Ru2IrCuAl4 in P4/mmm, no. 123 by DFT-r2SCAN -> lattice constant a 4.245 Å, lattice constant c 5.879 Å
NiAs-type PtSn in P6_3/mmc, no. 194, Lu-for-Pt substitution (Lu_Pt), on 1 of 16 sublattice sites by DFT-r2SCAN -> lattice constant a 4.161 Å, lattice constant c 5.549 Å, mean distance from the doped site to its 8 nearest neighbours 2.911 Å, change in volume per atom 2.487 %
In4Te2SeS in R3m, no. 160, Si-for-In substitution (Si_In) (site 1 of 4), on 1 of 16 sublattice sites by r2SCAN+D3(BJ) -> lattice constant a 4.133 Å, lattice constant c 50.83 Å, mean distance from the doped site to its 4 nearest neighbours 2.630 Å, change in volume per atom -1.211 %
Ga3Al5P5As3 in Cm, no. 8, Si-for-Ga substitution (Si_Ga) (site 3 of 3), on 1 of 6 sublattice sites by DFT-r2SCAN -> lattice constant a 25.57 Å, lattice constant b 3.916 Å, lattice constant c 6.803 Å, mean distance from the doped site to its 4 nearest neighbours 2.364 Å, change in volume per atom -0.541 %
coesite (SiO2) by DFT-r2SCAN -> lattice constant a 7.149 Å, lattice constant b 12.40 Å, lattice constant c 7.136 Å, β of the conventional cell 119.5 °; vs measured: a = 8.711, b = 4.864, c = 10.714 Å (moganite, monoclinic I2/a, 100 K, synchrotron X-ray powder diffraction, on the paper's own axes)
lime (CaO), H-for-O substitution (H_O), on 1 of 27 sublattice sites by DFT-r2SCAN -> lattice constant a 4.798 Å, mean distance from the doped site to its 6 nearest neighbours 2.497 Å, change in volume per atom 0.211 %
VHfTaC3 in I4mm by DFT-r2SCAN -> lattice constant a 3.146 Å, lattice constant c 13.25 Å, density 11.30 g/cm³, mean distance to the nearest neighbour 2.147 Å, shortest distance between two atoms 2.123 Å
Ba2Sr3Ga5Sn in P-6m2, no. 187 by DFT-r2SCAN -> lattice constant a 5.858 Å, lattice constant c 10.70 Å
TiNi7 in Fm-3m, no. 225, Mn-for-Ti substitution (Mn_Ti), on 1 of 4 sublattice sites by DFT-r2SCAN -> lattice constant a 7.051 Å, mean distance from the doped site to its 12 nearest neighbours 2.489 Å, change in volume per atom -0.215 %
TaPd2Au in Fmmm, no. 69 by DFT-r2SCAN -> lattice constant a 5.601 Å, lattice constant b 5.602 Å, lattice constant c 8.052 Å, density 15.53 g/cm³, mean distance to the nearest neighbour 2.801 Å, mean distance from Pd to its 12 nearest neighbours 2.816 Å
Bi2O2Se in I4/mmm, Zn substituting for Bi, 1 in 10 by DFT-r2SCAN -> lattice constant a 3.870 Å, lattice constant c 12.36 Å, mean distance from the doped site to its 4 nearest neighbours 2.027 Å, change in volume per atom -0.565 %
Nb3Ru, slab model of the (010) surface, roughly 9 Å in thickness, corresponding to a {110} face of the cubic parent by DFT-PBEsol -> lattice constant a 3.196 Å, lattice constant b 9.079 Å, mean distance to the nearest neighbour 2.687 Å, height between the outermost atoms 6.763 Å